{"compound": "TiIrFeGe", "space_group": "I-4m2", "method": "PET-OMat-S (machine-learned potential)", "second-order elastic constant C44 [GPa]": 90.25, "ν_VRH": 0.340, "polycrystalline P-wave velocity [km s⁻¹]": 5.408, "S-wave velocity of the polycrystalline material [km s⁻¹]": 2.664, "Debye temperature from elastic wave velocities [K]": 373.1}
{"compound": "LaLiOSe", "space_group": "P4/nmm", "method": "vdW-DF-C09", "harmonic average of the effective mass of holes over crystal directions [m_e]": 0.592}
{"compound": "L12 Ni3Sn", "system": "-1.5% isotropic strain within the (001) plane", "method": "r²SCAN", "volume [Å³/atom]": 12.4, "expt.": "unstrained Ni3Sn (Pm-3m): volume = 13.03 Å³/atom (diffraction)"}
{"compound": "InB4P4Sb", "space_group": "I-4", "method": "rSCAN", "volume [Å³/atom]": 15.0}
{"compound": "half-Heusler TiCoAs", "space_group": "F-43m", "system": "at 8 GPa", "method": "HSE", "theoretical lowest direct bandgap [eV]": 2.825}
{"compound": "Ca3WO6", "space_group": "P21/c", "system": "+0.75% shear strain between [100] and [010]", "method": "GGA-PBEsol", "E(ε) − E(0) [meV atom⁻¹]": 0.155, "shear stress τ [GPa]": 0.523}
{"compound": "Ti3N", "space_group": "R-3c", "method": "HSE", "volume [Å³/atom]": 13.6}
{"compound": "ZrMo3Ga2C2", "space_group": "P3m1", "method": "HSE", "remark": "doubtful: it includes the strain energy of another functional's geometry", "heat of formation [eV per atom]": -0.33}
{"compound": "ordered Ti0.8Zr0.2SSe", "space_group": "P3m1", "method": "r2SCAN+rVV10", "softest optical mode frequency at q = 0 (negative if unstable) [cm^-1]": 16.76}
{"compound": "GaAl2N3", "space_group": "C222", "method": "PET-OMAD-S (machine-learned potential)", "heat of formation [eV per atom]": -1.19}
{"compound": "TiOs2Sn", "space_group": "Fm-3m", "system": "on the lattice of TiOs2Ge", "method": "PET-MAD-S 1.6 (machine-learned potential)", "remark": "without LO-TO splitting", "ω_max(Γ) [cm^-1]": 280}
{"compound": "Hf3BN2", "space_group": "Immm", "method": "PET-OMAD-S (machine-learned potential)", "softest optical mode frequency at q = 0 (negative if unstable) [cm^-1]": 123.2}
{"compound": "Rb2KTlCl4", "space_group": "P2/m", "method": "N12", "heat of formation [eV per atom]": -1.66}
{"compound": "In3Al4P4As3", "space_group": "R3m", "method": "PET-OMat-S (machine-learned potential)", "second-order elastic constant C44 [GPa]": 30.10, "ν_VRH": 0.274, "estimated Vickers hardness (empirical correlation) [GPa]": 5.150, "polycrystalline P-wave velocity [km s⁻¹]": 5.291, "S-wave velocity of the polycrystalline material [km s⁻¹]": 2.953, "Debye temperature from elastic wave velocities [K]": 338.0}
{"compound": "Bi2O2Te", "space_group": "I4/mmm", "system": "-1.6% isotropic strain within the (110) plane", "method": "r²SCAN", "a [angstrom]": 3.976, "cell parameter along the c axis [angstrom]": 12.59, "volumetric mass density [g/cm³]": 9.640, "mean NN distance [angstrom]": 2.542, "shortest O–neighbor distance in the first coordination shell [angstrom]": 2.333, "longest center-to-vertex distance in the O coordination polyhedron [angstrom]": 2.333, "expt.": "unstrained Bi2O2Te (tetragonal layered, I4/mmm): a = 3.98, c = 12.7 Å"}
{"compound": "Te", "space_group": "P3121", "system": "[0001] axis strained by +1%, remaining dimensions unchanged", "method": "PBEsol+D3", "remark": "doubtful: it relaxed to a cell whose proportions differ from the given one's by over 8%", "theoretical band gap [eV]": 0.00, "expt.": "unstrained Te (hexagonal, P3121): band gap = 0.33 eV"}
{"compound": "GaBrCl2", "space_group": "P1", "method": "HSE06+D3", "theoretical lowest direct bandgap [eV]": 4.511}
{"compound": "ZrGe2O6", "space_group": "P-31m", "method": "GGA-PBEsol", "compression modulus [GPa]": 225}
{"compound": "Si3Ge2Sn", "space_group": "P3m1", "method": "HSE", "theoretical band gap [eV]": 0.29}
{"compound": "CsYO2", "space_group": "P63/mmc", "method": "GGA-PBEsol", "volume [Å³/atom]": 17.9}
{"compound": "CsKAg2ZrS4", "space_group": "P2", "system": "(010) biaxial strain, ε∥ = +2.4%, ε⊥ = 0", "method": "r²SCAN", "E(ε) − E(0) [meV atom⁻¹]": 5.542, "avg. in-plane stress (+ = tension) [GPa]": 1.217}
{"compound": "CsHS", "space_group": "P21/m", "method": "r²SCAN", "heat of formation [eV per atom]": -0.94, "expt.": "CsHS (Pm-3m): formation enthalpy = -263 kJ/mol (298 K)"}
{"compound": "ordered Sn0.2Ge0.8S0.2Se0.8", "space_group": "R3m", "method": "SevenNet-l3i5 (machine-learned potential)", "volume [Å³/atom]": 24.5}
{"compound": "Fr6Se2IBr", "space_group": "P-6m2", "system": "-2% biaxial strain in the (0001) plane", "method": "r²SCAN", "mean high-frequency relative permittivity": 3.179, "static refractive index n(0) averaged over directions": 1.783}
{"compound": "ZrNbSb", "space_group": "I4/mmm", "system": "+1% isotropic strain within the (100) plane", "method": "GGA-PBEsol", "average DOS within approximately ±0.2 eV of the Fermi level [states/eV per atom]": 0.590, "E(ε) − E(0) [meV atom⁻¹]": 1.832, "avg. in-plane stress (+ = tension) [GPa]": 1.291}
{"compound": "ordered Ga0.5Al0.5BAsP", "space_group": "Pm", "method": "HSE", "largest normal-mode wavenumber at the simulation cell's Brillouin-zone center [cm^-1]": 700.5, "ΔE_mix vs. Pm GaAlB2P4 and Pm GaAlB2As4 [meV atom⁻¹]": 11.80}
{"compound": "RbAgF2", "space_group": "R-3m", "method": "SevenNet-l3i5 (machine-learned potential)", "heat of formation [eV per atom]": -1.88}
{"compound": "LaTiSi3", "space_group": "P63/mmc", "method": "GGA-PBEsol", "modulus of rigidity (Hill average) [GPa]": 78.94, "E_Hill [GPa]": 190.8, "second-order elastic constant C11 [GPa]": 233.7, "second-order elastic constant C12 [GPa]": 75.31, "second-order elastic constant C13 [GPa]": 45.29, "second-order elastic constant C33 [GPa]": 193.2}
{"compound": "Ga7AlN5As3", "space_group": "P3m1", "system": "(0001) biaxial strain, ε∥ = -4.5%, ε⊥ = 0", "method": "SevenNet-0 (machine-learned potential)", "softest optical mode frequency at q = 0 (negative if unstable) [cm^-1]": 47.26}
{"compound": "skippenite (Bi2Se2Te)", "space_group": "R-3m", "system": "+3.6% shear strain between [1-100] and [11-20]", "method": "GFN1-xTB (tight binding)", "remark": "without LO-TO splitting", "ω_max(Γ) [cm^-1]": 207, "expt.": "unstrained Bi2Se2Te (rhombohedral tetradymite-type, R-3m): highest zone-centre phonon = 159 cm⁻¹ (300 K, polarised micro-Raman)"}
{"compound": "MnSnS4", "space_group": "P2/m", "method": "rev-vdW-DF2+SOC", "theoretical band gap [eV]": 0.00}
{"compound": "CaPt3Al2", "space_group": "P6/mmm", "method": "r²SCAN", "average DOS within approximately ±0.4 eV of the Fermi level [states/eV per atom]": 0.280, "largest normal-mode wavenumber at the simulation cell's Brillouin-zone center [cm^-1]": 397.0}